Calculated properties

| Crystal | Space group | Method | Remark | Result | experimental value |
|---|---|---|---|---|---|
| orthorhombic Mo2Re2H3 | Pbam | GGA-PBEsol | - | volume per atom 9.3 Å³/atom | - |
| tetragonal CaZrO | P4/nmm | r²SCAN | - | volume per atom 17.0 Å³/atom | - |
| cubic Ra2Ge(331) | Fm-3m | r²SCAN | - | surface formation energy 0.39 J/m² | - |
| tetragonal Sr7Sc2Hf4V2As2O17 | I4/mmm | r²SCAN | - | net magnetic moment μ 0.00 Bohr magnetons per atom | - |
| TiMnCo4Ge2 | I41/amd | r²SCAN | - | maximum on-site magnetic moment 3.32 μ_B; J_s 0.86 T; absolute spin polarisation at the Fermi level 100 %; energy of the lowest non-ferromagnetic order relative to the ferromagnetic state 129 meV per magnetic atom | Co2Mn0.5Ti0.5Ge (alloy, Fm-3m): saturation moment per atom = 0.85 μB (low temperature compared to Tc, SQUID magnetometry) |
| hexagonal LiNO3 | P6322 | r²SCAN | - | formation energy -0.97 eV/atom | LiNO3 (R-3c): formation enthalpy = -1.001 eV/atom (298.15 K, National Bureau of Standards evaluation of thermochemical measurements) |
| orthorhombic TmCrGe | Pnma | r²SCAN | - | volume per atom 19.4 Å³/atom | - |
| hexagonal RbB4CN3(0001) | P-6m2 | r²SCAN+rVV10 | perhaps lowered by a distortion | surface formation energy 0.59 J/m² | - |